Calculated properties

## AgInTe2 [I-42m, #121], (110) plane strained biaxially by -1%
evGW0@r²SCAN results
calculated band gap: 1.89 eV
measured: unstrained AgInTe2 (I-42d): band gap = 1.04 eV

## Li2SnO3 [Cmmm, #65]
RPA@r²SCAN results
formation energy: -2.12 eV/atom